DFT results

compound & symmetry & functional & volume [Å³ per atom] & measured \\
\hline
S2 Ta3 & Aem2, no. 39 & DFT-r2SCAN & 18 & volume = 18.05 Å³/atom (diffraction) \\
Ag1 Ge1 Li3 & R3m, no. 160 & r²SCAN+rVV10 & 15 & - \\
scandium(III) sulfide & Fddd, no. 70 & DFT-r2SCAN & 21 & - \\
Sc4TiNi5 & P4/mmm & DFT-r2SCAN & 15 & - \\
Li1 P2 Pt8 & C2/m, no. 12 & DFT-r2SCAN & 16 & - \\
chalcopyrite BeSiSb$_{2}$ & I$\bar{4}$2d, no. 122 & HSEsol & 24 & - \\
Al2 S2 Se1 & I4$_{1}$md, no. 109 & DFT-r2SCAN & 25 & - \\
La2 O1 Y2 & P4/mmm, no. 123 & r²SCAN+rVV10 & 26 & - \\
Mg1 P1 Sb1 Si1 & I2$_{1}$2$_{1}$2$_{1}$, no. 24 & DFT-r2SCAN & 25 & - \\
Cd5Te4S & R3m & r²SCAN+rVV10 & 33 & - \\
Mg2Zn3SeS4 & Cm & r²SCAN+rVV10 & 21 & - \\
TlCa4O5 & I4/m & r²SCAN+rVV10 & 14 & - \\
La2InTe & P4/mmm & r²SCAN+rVV10 & 31 & - \\
La4Sb2Te & I4/mmm & r²SCAN+rVV10 & 34 & - \\
chromium(II,III) fluoride & C2/c, no. 15 & r²SCAN+U+rVV10 & 12 & volume = 12.87 Å³/atom (diffraction) \\
Cu1 O3 Ta1 & R$\bar{3}$c, no. 167 & DFT-r2SCAN & 11 & - \\
Ti2Ni3Cu3 & R32 & DFT-r2SCAN & 12 & - \\
TiPbSi & C2/c & DFT-r2SCAN & 22 & - \\
HfVIr & Imma & DFT-r2SCAN & 16 & - \\
B1 Co4 Gd1 & P6/mmm, no. 191 & DFT-r2SCAN & 12 & - \\
Al1 Fe4 Ge1 & P3m1, no. 156 & DFT-r2SCAN & 12 & - \\
Cu2 Li1 Se2 & P$\bar{3}$m1, no. 164 & DFT-r2SCAN & 17 & - \\
Ag1 Ca1 O4 P1 & Cmcm, no. 63 & DFT-r2SCAN & 13 & - \\
stannite Ag$_{2}$ZnSnTe$_{4}$ & - & DFT-r2SCAN & 32 & - \\